We ran PBEsol on Mg2AsO5 (Pnnm) (-3% uniaxial strain along [010]) and found that its a is 8.279 Å, its cell parameter along the b axis is 8.137 Å, its unit-cell parameter c is 6.198 Å, its ρ_calc is 3.238 g/cm^3, its average nearest-neighbor distance ⟨d_NN⟩ is 1.809 Å and its minimum first-shell distance around As is 1.710 Å.
As measured, LiLa2TaO6 (P21/c) has a = 5.621, b = 5.776 Å (powder X-ray diffraction, on the paper's own axes). We ran PBEsol on double perovskite LiLa2TaO6 (+2% biaxial strain in the (001) plane) and found that its a is 5.696 Å, its cell parameter along the b axis is 5.874 Å, its unit-cell parameter c is 9.597 Å, its ρ_calc is 7.182 g/cm^3, its average nearest-neighbor distance ⟨d_NN⟩ is 2.082 Å and its minimum first-shell distance around O is 1.988 Å.
We ran PBE on GaAl3 (C2/m) (-3% biaxial strain in the (001) plane) and found that its a is 9.338 Å, its cell parameter along the b axis is 2.848 Å, its unit-cell parameter c is 5.150 Å, its ρ_calc is 3.699 g/cm^3, its average nearest-neighbor distance ⟨d_NN⟩ is 2.830 Å and its minimum first-shell distance around Al is 2.826 Å.
When Ba2RuVO6 (P4/mmm) is calculated with PBE, the a is 4.039 Å, the unit-cell parameter c is 7.887 Å, the ρ_calc is 6.746 g/cm^3, the average nearest-neighbor distance ⟨d_NN⟩ is 2.136 Å, the minimum first-shell distance around V is 1.876 Å and the longest V–X distance (X = first-shell neighbor) is 2.019 Å.
We ran PBE on a 2D form of BiSbS3 and found that its a is 3.881 Å, its cell parameter along the b axis is 14.69 Å, its average nearest-neighbor distance ⟨d_NN⟩ is 2.549 Å and its out-of-plane distance between the outermost atoms is 6.598 Å.
We ran PBE on BaSrHfNbO6 (I-4m2) and found that its a is 5.837 Å, its unit-cell parameter c is 8.260 Å, its ρ_calc is 6.991 g/cm^3 and its average nearest-neighbor distance ⟨d_NN⟩ is 2.220 Å.
We ran PBE on SrSc2Si2 (P4mm) and found that its a is 4.800 Å, its unit-cell parameter c is 6.903 Å, its ρ_calc is 2.440 g/cm^3 and its average nearest-neighbor distance ⟨d_NN⟩ is 2.746 Å.
Experiment gives CsF (Fm-3m) a = 6.05 Å (rock salt, X-ray diffraction) and a density of 4.64 g/cm³ (single crystal). We ran PBEsol on rocksalt cesium fluoride (Fm-3m) and found that its a is 5.944 Å, its ρ_calc is 4.804 g/cm^3, its average nearest-neighbor distance ⟨d_NN⟩ is 2.972 Å, its minimum first-shell distance around F is 2.972 Å and its longest F–X distance (X = first-shell neighbor) is 2.972 Å.
When Rb3AgMnO4 (C2/c) is calculated with PBE+U, the a is 10.23 Å, the cell parameter along the b axis is 9.979 Å, the unit-cell parameter c is 7.648 Å and the lattice parameter β (conventional cell) is 96.50 degrees.
When Pb2HfZrO6 (P4mm) is calculated with r2SCAN, the a is 5.834 Å, the unit-cell parameter c is 4.226 Å, the ρ_calc is 9.004 g/cm^3, the average nearest-neighbor distance ⟨d_NN⟩ is 2.133 Å, the minimum first-shell distance around Hf is 1.978 Å and the longest Hf–X distance (X = first-shell neighbor) is 2.248 Å.
We ran PBEsol on Mo6GaAl (Pm-3) and found that its a is 4.918 Å, its ρ_calc is 9.387 g/cm^3 and its average nearest-neighbor distance ⟨d_NN⟩ is 2.530 Å.
We ran r2SCAN on SnGeSi2O8 (Immm) (-1% uniaxial strain along [100]) and found that its a is 5.679 Å, its cell parameter along the b axis is 6.160 Å, its unit-cell parameter c is 6.312 Å, its ρ_calc is 5.648 g/cm^3, its average nearest-neighbor distance ⟨d_NN⟩ is 1.820 Å and its minimum first-shell distance around Ge is 1.857 Å.